Computed values

According to DFT-PBE, SnAlCu₆ (space group #25) has an electronic density of states near the Fermi level (within about 0.2 eV) of 0.278 states/eV per atom.

According to PET-OMAD-S (machine-learned potential), delta3-molybdenum mononitride (+2.4% uniaxial strain along [0001]) has a strain energy per atom of 8.865 meV per atom and a uniaxial stress (tension positive) of 11.73 GPa.

At the DFT-PBE level, alpha-LiFeO2-type lithium indium oxide (+1% uniaxial strain along [001]) shows a V/N of 11.6 A^3/atom.

At the optB86b-vdW level, TiSi₃C₄ (space group #115) shows a directional harmonic mean hole mass ⟨1/mh*⟩⁻¹ of 0.670 m_e.

According to PET-OMat-S (machine-learned potential), MgNi4S6 (space group R-3) has an enthalpy of formation of -0.42 eV atom⁻¹.

At the SCAN level, Zn₂SnMgO₄ (space group #12) (at 8 GPa) shows a theoretical band gap of 0.71 eV.

At the DFT (LDA) level, scandium aluminate perovskite (+0.75% biaxial strain in the (010) plane) shows a theoretical band gap of 4.46 eV.

At the DFT-PBE level, PbTiSr₂O₆ (space group #38) (remark: doubtful) shows an electron effective mass m* of 0.81 m_e.

According to PET-MAD-S 1.6 (machine-learned potential), Hg₅Cd₂Se₇ (space group #160) has an incompressibility of 47 GPa.

According to SevenNet-l3i5+D3(BJ) (machine-learned potential), Ga₄PAs₂Sb (space group #38) has a Debye temperature (elastic) of 273.3 K.

According to PBE+D3(BJ), SnVS₄ (space group #156) (-2.25% biaxial strain in the (0001) plane, other dimensions held) has a magnetic moment of 0.17 μB per atom.

According to DFT-PBE, MoSiC₂ (space group #115) (+3% biaxial strain in the (001) plane) (remark: doubtful) has a strain energy per atom of 17.70 meV per atom.

According to GW (G0W0 from PBE), ScInAlN3 (space group P3m1) (+2% biaxial strain in the (0001) plane) has a theoretical band gap of 2.85 eV.

According to r2SCAN+rVV10, ReWS₃Se (space group #156) has an electronic density of states near the Fermi level (within about 0.2 eV) of 0.356 states/eV per atom, a spin polarization near the Fermi level of 60.53 % and a largest local magnetic moment (spin contribution) of 0.684 μ_B.

According to DFT (LDA), NbTiSr₂O₆ (space group #123) (+0.8% biaxial strain in the (100) plane) has an electronic density of states near the Fermi level (within about 0.2 eV) of 0.213 states/eV per atom.

According to DFT-PBEsol, In₅IrLa (space group #123) (+0.8% biaxial strain in the (001) plane) has a cell length a of 4.717 Å, a c of 7.483 Å, a density ρ of 9.027 g cm⁻³, an average nearest-neighbor distance ⟨dNN⟩ of 2.918 Å, a distance from lanthanum to the closest atom in its first coordination shell of 3.285 Å and a longest La–X distance (X = first-shell neighbor) of 3.336 Å. As measured, unstrained In5IrLa (P4/mmm) has a = 4.69 Å (single crystal, single-crystal X-ray diffraction).

According to DFT-PBEsol, calcium metaantimonate (space group #162) (on the lattice of PbSb2O6) has an ε(0) of 12.3.

At the SevenNet-0+D3(BJ) (machine-learned potential) level, Ga₃InTe₂Se₂ (space group #156) shows an enthalpy of formation of -0.41 eV atom⁻¹.

At the DFT-PBEsol level, Rb2Cs2PCl (space group R-3m) (remark: doubtful: it includes the strain energy of another functional's geometry) shows an enthalpy of formation of -0.75 eV atom⁻¹.

At the PW91 level, InBN₂ (space group #115) shows a directional harmonic mean hole mass ⟨1/mh*⟩⁻¹ of 0.273 m_e.

At the DFT-PBEsol level, Zn₂HgBeTe₄ (space group #5) shows an electron effective mass m* of 0.09 m_e.

According to r2SCAN+rVV10, NbWS2Se2 (space group P3m1) has an electronic density of states near the Fermi level (within about 0.2 eV) of 0.441 states/eV per atom.

At the r2SCAN+D3(BJ) level, cadmium oxide (space group #225) shows a V/N of 13.0 A^3/atom. Measurements on it find a volume of 12.94 Å³/atom (diffraction).

According to HSE06@PBE, MoW₃O₁₂ (space group #107) (+0.5% biaxial strain in the (001) plane) has a theoretical band gap of 1.98 eV.

At the DFT-r2SCAN level, 1T-platinum diselenide (-2% biaxial strain in the (0001) plane) shows an electronic density of states near the Fermi level (within about 0.2 eV) of 0.187 states/eV per atom.

According to HSE06@PBE, orthorhombic silver aluminate has a theoretical band gap of 2.36 eV. As measured, it has a band gap of 2.83 eV.

At the SevenNet-0 (machine-learned potential) level, SnBi₂MgO₆ (space group #8) (remark: without LO-TO splitting) shows a maximum zone-center phonon frequency (no LO-TO splitting) of 627 cm⁻¹.

At the PET-OMAD-S+D3(BJ) (machine-learned potential) level, GaInPSb (space group #25) (-1.6% biaxial strain in the (001) plane) shows a wavenumber of the lowest-lying optical phonon at the Brillouin zone centre (negative if imaginary) of 48.77 cm⁻¹.

According to DFT-PBEsol, HfNbC2 (space group P4/mmm) has a density ρ of 10.61 g cm⁻³, an average nearest-neighbor distance ⟨dNN⟩ of 2.257 Å, a cell length a of 3.200 Å, a c of 4.514 Å and an average Hf-site bond length (6 nearest neighbors) of 2.261 Å.

At the rev-vdW-DF2 level, NbTaP₂ (space group #156) (remark: doubtful) shows an electronic density of states near the Fermi level (within about 0.2 eV) of 0.419 states/eV per atom.

At the DFT (LDA) level, NbRuIrCo (space group Pmmm) shows an enthalpy of formation of -0.35 eV atom⁻¹.

According to HSE06@PBE, NbTaLi₂O₆ (space group #83) has a theoretical band gap of 3.92 eV.